Calculated properties

Q: What does revTPSS give for Fe2Pt3Ni3 [Cmmm] (remark: doubtful: it includes the strain energy of another functional's geometry)?
A: The formation energy is -0.16 eV/atom.

Q: What does PBE+D3(BJ) give for AsF5 [I4/m] (at 2 GPa)?
A: The lattice constant a is 6.186 Å, the lattice constant c is 3.840 Å, the density is 3.840 g/cm³, the mean distance to the nearest neighbour is 1.757 Å, the shortest distance from F to its first shell of neighbours is 1.725 Å and the longest distance from F to its first shell of neighbours is 1.920 Å.

Task: estimate the PET-OMAD-S (machine-learned potential) result for In5Ga3N8 [P-4].
Answer: elastic constant C44 90.62 GPa

Task: estimate the PBE+D3(BJ) result for α-SnO [P4/nmm] (remark: without LO-TO splitting).
Answer: highest zone-center phonon frequency 450 cm-1

Q: What does GW (G0W0 from PBE) give for beta-NaS (at 4 GPa)?
A: The calculated smallest direct gap is 2.971 eV.

Task: estimate the AM05 result for InAlO3 [Imma].
Answer: mean electron effective mass 0.28 m_e

Q: What does DFT-PBEsol give for MnPtPdNi5 [Pmmm]?
A: The formation energy is -0.04 eV/atom.

Task: estimate the DFT-PBEsol result for α-Fe.
Answer: volume 10.8 Å³/atom
Measurements on Fe (Im-3m) find a volume of 11.64 Å³/atom (10 K, diffraction).